We ran r²SCAN on GeSi3 [P-4m2] (+1.2% biaxial strain in the (100) plane) and found that its calculated band gap is 0.5 eV. We ran HSE06@PBE on Sr2ZnWO6 [P21/c] and found that its calculated minimum direct band gap is 5.133 eV. When monoclinic ordered SnGe₁.₅Si₀.₅N₄ [Cm] is calculated with PET-OMAD-S (machine-learned potential), the formation energy per atom is -0.2 eV atom⁻¹. When RuCoNiAl6 [P3m1] (on the lattice of RuCoNiSi6) is calculated with GGA-PBEsol, the electronic density of states near the Fermi level (within about 0.2 eV) is 0.447 states/eV per atom. When EuCu4P12 [Im-3] is calculated with PBE+U, the unit-cell parameter a is 8.199 Å. We ran GGA-PBE on an ultrathin sheet of ordered Sn₀.₅Ge₀.₅Se₂ (under an in-plane biaxial strain of -2.4%) and found that its E(ε) − E(0) is 13.15 meV/atom and its mean normal membrane stress (tension positive) is -2.241 N/m. We ran GGA-PBEsol on trigonal TaWMoP₃ [P3m1] and found that its electronic density of states near the Fermi level (within about 0.2 eV) is 0.430 states/eV per atom, its Drude plasma energy ħω_p averaged over directions is 4.560 eV, its ab-plane unscreened plasma frequency is 4.207 eV, its unscreened plasma frequency along c is 5.195 eV, its mean ρ_0 × λ over crystal directions is 12.78 10⁻¹⁶ Ω m² and its resistivity–mean free path product in the basal plane is 14.06 10⁻¹⁶ Ω m². We ran B3LYP on orthorhombic Cd₃MnTe₄ [Pmm2] and found that its largest single-site spin moment (m_max) is 4.422 μ_B. We ran GGA-PBEsol on orthorhombic ordered Ba₀.₅Sr₀.₅ZrO₃ [Pmm2] (remark: doubtful: it includes the strain energy of another functional's geometry) and found that its formation energy per atom is -3.4 eV atom⁻¹. We ran GGA-PBE on hexagonal Mg₂WB₆ [P6/mmm] (+2% biaxial strain in (0001), no Poisson relaxation) and found that its calculated band gap is 0.0 eV. When Mg5HgO6 [Cmmm] (at 5 GPa) is calculated with r²SCAN+rVV10, the calculated band gap is 0.0 eV. We ran PET-MAD-S 1.6 (machine-learned potential) on Zn3Hg3Se2Te4 [P3m1] and found that its lowest zone-centre optic mode frequency (negative when imaginary) is 17.41 cm⁻¹. When PbZnBiCl [P-6m2] is calculated with rev-vdW-DF2, the ρ_calc is 7.680 g/cm^3, the mean distance to the closest neighbouring atom is 2.877 Å, the unit-cell parameter a is 3.524 Å, the lattice parameter c is 20.79 Å and the average Cl-site bond length (3 nearest neighbors) is 2.454 Å. When monoclinic CoZnO₂ [Cm] is calculated with GGA-PBEsol, the minimum distance from O to its nearest neighbors is 1.906 Å and the d_max from O to its first coordination shell is 1.985 Å. We ran GGA-PBE on La2YAl3O9 [P4/mmm] (+0.75% biaxial strain in the (001) plane) and found that its electron effective mass is 0.56 m0. We ran rev-vdW-DF2 on an ultrathin sheet of GaS (under an in-plane biaxial strain of +1.5%) and found that its conduction band minimum below the vacuum level is 4.2 eV. When CdS (α, wurtzite, P63mc) is measured, the formation enthalpy is -0.748 eV/atom (298 K). When hexagonal CdS [P6₃mc] is calculated with PBEsol+D3(BJ) (remark: doubtful: it includes the strain energy of another functional's geometry), the formation energy per atom is -0.6 eV atom⁻¹. We ran GGA-PBEsol on rhombohedral TaZrSi₂ [R3̄m] and found that its lowest zone-centre optic mode frequency (negative when imaginary) is 144.3 cm⁻¹. We ran GGA-PBEsol on orthorhombic HfNbTi₂O₈ [Cmm2] and found that its ρ_calc is 6.107 g/cm^3, its mean distance to the closest neighbouring atom is 1.978 Å, its unit-cell parameter a is 6.619 Å, its unit cell dimension b is 6.691 Å, its lattice parameter c is 6.079 Å and its average Nb-site bond length (6 nearest neighbors) is 2.001 Å. When rhombohedral Hf₂NbCr₂N₅ [R3m] is calculated with LDA, the formation energy per atom is -1.4 eV atom⁻¹. We ran MACE-MPA-0 (machine-learned potential) on tetragonal CaPbSn₂O₆ [P4/mmm] (remark: without LO-TO splitting) and found that its highest Γ-point phonon frequency is 752 cm⁻¹. We ran PW91 on cubic La₂FeTiS₆ [Fm3̄m] (remark: doubtful) and found that its electronic density of states near the Fermi level (within about 0.2 eV) is 0.244 states/eV per atom. We ran GGA-PBE on monoclinic ScBN₂ [Cm] (+2% biaxial strain in (001), no Poisson relaxation) and found that its electron effective mass is 0.93 m0. When trigonal ordered TaW₀.₅Mo₀.₅Se₄ [P3m1] (under uniaxial strain of -0.75% in the [112̄0] direction) is calculated with LDA, the electronic density of states near the Fermi level (within about 0.4 eV) is 0.360 states/eV per atom. When alpha-quartz SiO₂ [P3₁21] (under uniaxial strain of +2% in the [0001] direction) is calculated with GGA-PBEsol, the E(ε) − E(0) is 1.149 meV/atom and the longitudinal stress in uniaxial tension (+) or compression (−) is 1.756 GPa. When ReSeS [P-6m2] is calculated with LDA (remark: doubtful: it includes the strain energy of another functional's geometry), the formation energy per atom is -0.3 eV atom⁻¹. In the lab, unstrained Se (grey (trigonal), P3121) shows a band gap of 1.8 eV. We ran LDA on trigonal Se (under uniaxial strain of -1% in the [0001] direction) and found that its calculated band gap is 0.4 eV. When tetragonal PdPtNi₆ [P4/mmm] (+3.38% shear deformation between [001] and [110]) is calculated with EAM (force field), the E(ε) − E(0) is 4.136 meV/atom and the shear stress τ is 3.336 GPa. In the lab, Sb2SeTe2 (R-3m) shows a volume of 30.32 Å³/atom (302 K, diffraction). When Sb2SeTe2 [C2/m] is calculated with LDA, the V/N is 29 Å3/atom. Measurements on BiSbO4 (C2/c) at ambient pressure find a highest zone-centre phonon of 783 cm⁻¹ (powder, Raman). When orthorhombic BiSbO₄ [Cmmm] (at 8 GPa) is calculated with GGA-PBEsol (remark: without LO-TO splitting), the highest Γ-point phonon frequency is 738 cm⁻¹. As measured, unstrained Fe2O3 (C2/c) has a volume of 10.07 Å³/atom (293 K, diffraction). When rhombohedral Fe₂O₃ [R3̄c] (biaxial ε_∥ = -3%, (0001) plane) is calculated with rigid-ion Morse (force field), the V/N is 9 Å3/atom. We ran GGA-PBEsol on MgZn3O4 [Pmm2] (-1.6% uniaxial strain along [100]) and found that its E(ε) − E(0) is 1.094 meV/atom and its longitudinal stress in uniaxial tension (+) or compression (−) is -1.709 GPa.